Computed values

Experiment gives MnHg (Pm-3m) a formation enthalpy of -1 kcal/mol. We ran PBE on CsCl-type MnHg (space group Pm-3m) (remark: not the ground state; doubtful: it includes the strain energy of another functional's geometry) and found that its ΔEf is 0.29 eV/atom. We ran PBE on Na2MgF4 (space group I4/mmm, #139) and found that its theoretical bandgap is 5.94 eV. When W4S5Se3 (space group Pm, #6) (under biaxial strain of +1% in the (001) plane, other dimensions fixed) is calculated with HSE06@PBE, the theoretical lowest direct bandgap is 1.547 eV. In the lab, PbZrO3 (Pbam) shows a volume of 14.27 Å³/atom (100 K, diffraction). We ran r2SCAN+rVV10 on PbZrO3 (space group P4mm) and found that its volume per atom is 14.5 Å^3/atom. Measurements on GaP (F-43m) find a smallest direct gap of 2.78 eV (E0 end point of the alloy series). When zinc-blende GaP (space group F-43m) is calculated with PBE0@PBE, the theoretical lowest direct bandgap is 3.151 eV. In experiments on ZrSe2 (P-3m1), the band gap is 1.18 eV. When ZrSe2 (space group P4_2/nmc, #137) is calculated with rVV10, the theoretical bandgap is 0.44 eV. We ran r2SCAN on RuPtNi2Si4 (space group Pm, #6) and found that its mean distance between the ruthenium site and the 10 closest atoms is 2.572 angstrom. We ran r2SCAN on PbSnF4 (space group C2221) (-1% biaxial strain in the (010) plane) and found that its largest Sn–ligand distance in the first coordination shell is 2.270 angstrom and its strain perpendicular to the (010) plane is 0.203 %. We ran PBE on an ultrathin sheet of GaSbSe3 and found that its me* is 0.33 m0. When PdCd3 (space group Pm-3m, #221) is calculated with MACE-MPA-0 (machine-learned potential) (remark: without LO-TO splitting), the highest Γ-point phonon frequency is 140 cm^-1. We ran PBEsol on CrNaO2 (space group R-3m) (at 10 GPa) (remark: doubtful) and found that its electronic DOS in a window of about ±0.2 eV centered on the Fermi energy is 0.185 states/eV per atom and its spin polarization P close to the Fermi level is 80.42 %. We ran r2SCAN on NaLiSb2Se4 (space group Pmm2, #25) and found that its unit cell dimension a is 4.079 angstrom, its lattice parameter b is 5.699 angstrom, its length of lattice vector c is 8.534 angstrom, its ρ is 4.933 g/cc, its mean nearest-neighbour (NN) spacing is 2.764 angstrom and its shortest center-to-vertex distance in the Li coordination polyhedron is 2.677 angstrom. When SnSi3O8 (space group Immm, #71) (under biaxial strain of +3% in the (010) plane, other dimensions fixed) is calculated with PBE, the theoretical bandgap is 2.45 eV. We ran PBEsol on TaSi4C5 (space group P3m1, #156) (ε_biax = +1.5% in the (0001) plane) and found that its electronic DOS in a window of about ±0.2 eV centered on the Fermi energy is 0.249 states/eV per atom, its strain energy is 7.648 meV per atom and its average in-plane stress (tensile positive) is 7.339 GPa. We ran PBEsol on Pt2Pd2GeSi3 (space group Pm, #6) (ε_biax = -2% in the (001) plane) and found that its unit cell dimension a is 5.500 angstrom, its lattice parameter b is 3.490 angstrom, its length of lattice vector c is 6.156 angstrom, its ρ is 10.68 g/cc, its mean nearest-neighbour (NN) spacing is 2.428 angstrom and its shortest center-to-vertex distance in the Pt coordination polyhedron is 2.414 angstrom. When normal spinel CoGa2O4 (same cell size and shape as MnGa2O4) is calculated with PBEsol, the hole conductivity effective mass (directional harmonic mean) is 3.269 m0. We ran PBE+U on Eu2Au12As6P (space group P-3, #147) and found that its volume per atom is 20.9 Å^3/atom. We ran r2SCAN on an ultrathin sheet of HfPtSSe3 (remark: doubtful) and found that its ionisation energy is 5.66 eV. We ran revPBE on MgAu2P (space group Cmcm, #63) and found that its electronic DOS in a window of about ±0.4 eV centered on the Fermi energy is 0.252 states/eV per atom. When TiNbGe2 (space group Cmmm, #65) (ε_biax = -1.5% in the (001) plane) is calculated with PBE, the electronic DOS in a window of about ±0.2 eV centered on the Fermi energy is 0.553 states/eV per atom, the Fermi-surface average of vF is 4.145 10⁵ m/s, the strain energy is 3.902 meV per atom and the average in-plane stress (tensile positive) is -2.566 GPa. As measured, GaAs (F-43m) has a volume of 22.59 Å³/atom (diffraction). We ran PBE+D3(BJ) on GaAs and found that its volume per atom is 23.2 Å^3/atom. We ran PBEsol on CrPt2CoO4 (space group C2/m) (+0.75% biaxial strain in the (001) plane) and found that its largest O–ligand distance in the first coordination shell is 2.007 angstrom and its strain perpendicular to the (001) plane is -0.864 %. When L12 MgAg3 (space group Pm-3m, #221) (under biaxial strain of +1.5% in the (001) plane, other dimensions fixed) is calculated with optB88-vdW, the electronic DOS in a window of about ±0.2 eV centered on the Fermi energy is 0.287 states/eV per atom, the Fermi-surface average of vF is 13.05 10⁵ m/s, the strain energy is 4.566 meV per atom and the average in-plane stress (tensile positive) is 2.589 GPa. When an ultrathin sheet of Sn2S3Se is calculated with PBEsol (remark: doubtful), the ionisation energy is 6.23 eV.